{"formula": "PbSi5Ge6", "sg": "Cm", "xc": "WC", "formation energy [eV/atom]": 0.10}
{"formula": "HfSi3O8", "sg": "R3m", "xc": "WC", "remark": "doubtful: it includes the strain energy of another functional's geometry", "formation energy [eV/atom]": -2.82}
{"formula": "Hf2CN", "sg": "P4/mmm", "case": "+2% biaxial strain parallel to (100)", "xc": "PET-MAD-S 1.6 (machine-learned potential)", "average volume per atom [A^3/atom]": 12.4}
{"formula": "Sc2Ni2N3I3", "sg": "P-6m2", "xc": "r²SCAN", "remark": "doubtful: it includes the strain energy of another functional's geometry", "formation energy [eV/atom]": -0.14}
{"formula": "Ga4Al3As7", "sg": "Cm", "case": "Cm configuration, 43% heteroatomic pairs", "xc": "PBE", "relative energy vs. the Cm ordering with 48% heteroatomic pairs [meV/atom]": -0.164}
{"formula": "NiAs-type MoN", "sg": "P63/mmc", "xc": "optB86b-vdW", "density of states within about 0.2 eV of the Fermi energy [states/eV per atom]": 0.831, "mean carrier speed at the Fermi energy [10⁵ m/s]": 3.520}
{"formula": "GeSc2SeTe3", "sg": "Imm2", "xc": "r²SCAN", "distance from Se to its farthest first-shell neighbor [angstrom]": 2.909}
{"formula": "ScTaO4", "sg": "Pc", "xc": "r²SCAN", "smallest first-neighbour distance of scandium [angstrom]": 2.077, "distance from Sc to its farthest first-shell neighbor [angstrom]": 2.269}
{"formula": "HfZrO4", "sg": "P-4m2", "xc": "PBE", "ρ_calc [g/cm³]": 8.113, "mean nearest-neighbour (NN) spacing [angstrom]": 2.077, "lattice constant a [angstrom]": 3.608, "unit-cell parameter c [angstrom]": 5.247, "average Zr-site bond length (4 nearest neighbors) [angstrom]": 2.077}
{"formula": "PbSrSn2O6", "sg": "P4/mmm", "xc": "PBE", "ρ_calc [g/cm³]": 7.463, "mean nearest-neighbour (NN) spacing [angstrom]": 2.227, "lattice constant a [angstrom]": 4.119, "unit-cell parameter c [angstrom]": 8.239, "average Pb-site bond length (12 nearest neighbors) [angstrom]": 2.931}
{"formula": "MnRuCo2Pt2Ni2", "sg": "P4/mmm", "xc": "PBE", "average volume per atom [A^3/atom]": 12.9}
{"formula": "LaYGeI2", "case": "2D slab", "xc": "PBE", "m_e* [m_0]": 0.25}
{"formula": "Hf3Zr2N5", "sg": "C2/m", "xc": "r²SCAN", "average volume per atom [A^3/atom]": 11.7}
{"formula": "Sn3N4", "sg": "P31c", "xc": "MACE-MPA-0 (machine-learned potential)", "c44 [GPa]": 38.02}
{"formula": "ZnCdGa4O8", "sg": "F-43m", "xc": "WC", "m_e* [m_0]": 0.21}
{"formula": "NbS2Cl2", "sg": "C2/m", "case": "uniaxial strain ε = -3.6% along [001]", "lab value": "unstrained NbS2Cl2 (C2/m): volume = 21.75 Å³/atom (diffraction)", "xc": "PBE+D3(BJ)", "average volume per atom [A^3/atom]": 20.7}
{"formula": "Hf3TiN2", "sg": "Amm2", "case": "+2.4% uniaxial strain along [001], other dimensions held", "xc": "PBEsol", "density of states within about 0.2 eV of the Fermi energy [states/eV per atom]": 0.447, "E(ε) − E(0) [meV/atom]": 8.727, "uniaxial stress σ (positive in tension) [GPa]": 8.251}
{"formula": "Al2AsPO8", "sg": "P222", "case": "-0.8% biaxial strain parallel to (100)", "xc": "PBE+D3(BJ)", "calculated band-gap energy [eV]": 3.52}
{"formula": "SeS", "sg": "P1", "case": "P1 order with 67% unlike pairs", "xc": "PBEsol+D3", "formation energy [eV/atom]": -0.05}
{"formula": "Sn4STe3", "sg": "Pm", "xc": "PBEsol", "ρ_calc [g/cm³]": 6.258, "mean nearest-neighbour (NN) spacing [angstrom]": 2.938, "lattice constant a [angstrom]": 7.548, "b lattice parameter [angstrom]": 4.352, "unit-cell parameter c [angstrom]": 7.627, "β angle of the conventional unit cell [°]": 109.6}
{"formula": "BaV2O6", "sg": "C222", "xc": "r²SCAN", "maximum site-projected spin moment [μ_B]": 0.000}
{"formula": "HfGe2TiO8", "sg": "C2/m", "case": "biaxially strained by +2% in the (010) plane, cell otherwise fixed", "xc": "r²SCAN", "mean nearest-neighbour (NN) spacing [angstrom]": 1.945, "smallest first-neighbour distance of titanium [angstrom]": 1.942, "distance from Ti to its farthest first-shell neighbor [angstrom]": 2.079}
{"formula": "WMoSeTe2S", "sg": "P3m1", "case": "+0.5% biaxial strain parallel to (0001)", "xc": "PBEsol", "m_h* (harmonic average over directions) [m_0]": 0.914}
{"formula": "AlBNAs", "sg": "P3m1", "xc": "rev-vdW-DF2", "formation energy [eV/atom]": 0.03}